First-principles data

With HISS, we obtain for the Ti-Li compound Ti2Li [I4/mmm] a theoretical band gap E_g of 0.00 eV. Calculations on the potassium platinum sulfide K2PtS2 [Immm] with hybrid DFT (HSE06) yield a theoretical band gap E_g of 2.39 eV. Calculations on ZnInGaZrN4 [Pm] with HISS+SOC yield a theoretical band gap E_g of 2.32 eV. With DFT (PBEsol), we obtain for the sodium strontium zinc arsenide NaSrZnAs [Imm2] a theoretical band gap E_g of 0.35 eV. Calculations on LuScCS [R3m] with optB88-vdW yield a theoretical band gap E_g of 0.00 eV. Calculations on the strontium magnesium oxide Sr2Mg3O5 [Immm] (-0.8% uniaxial strain along [001]) with HISS yield a theoretical band gap E_g of 4.23 eV. Calculations on SnGeSi [P3m1] (+1% biaxial strain in the (0001) plane) with revTPSS yield a theoretical band gap E_g of 0.00 eV. With WC, we obtain for the Zr-Zn-Al compound Zr2ZnAl [Cmmm] a theoretical band gap E_g of 0.00 eV. Calculations on the sodium silver telluride NaAgTe [F-43m] with DFT (PBEsol) yield a theoretical band gap E_g of 0.45 eV. Calculations on W2MoS4Se2 [P-6m2] with DFT (LDA) yield a theoretical band gap E_g of 0.96 eV. With TASK, we obtain for SrCdAsI [R-3m] (+1% biaxial strain in the (0001) plane) a theoretical band gap E_g of 1.40 eV. With HISS, we obtain for the W-Rh-Zn compound W2Rh3Zn [P4/mmm] a theoretical band gap E_g of 0.00 eV. With DD-PBE0, we obtain for Ba2SiGeO6 [P21] a theoretical band gap E_g of 7.32 eV. As measured, unstrained WP2 (Cmc21) has a band gap of 0 eV (a metal, no gap). Calculations on WP2 [Cmc21] (+2% biaxial strain in the (100) plane) with MS2 yield a theoretical band gap E_g of 0.00 eV. In experiments on Si0.5Ge0.5 (alloy, amorphous), the optical gap is 1.45 eV (film, hydrogenated a-Si,Ge:H, about 50 at.% Ge, glow discharge, Tauc plot). With DFT (PBEsol), we obtain for SiGe [R-3m] (+1.5% biaxial strain in the (0001) plane) a theoretical band gap E_g of 0.21 eV. With hybrid DFT (HSE06), we obtain for the cesium tin hydride Cs2SnH6 [Fm-3m] a theoretical band gap E_g of 2.77 eV.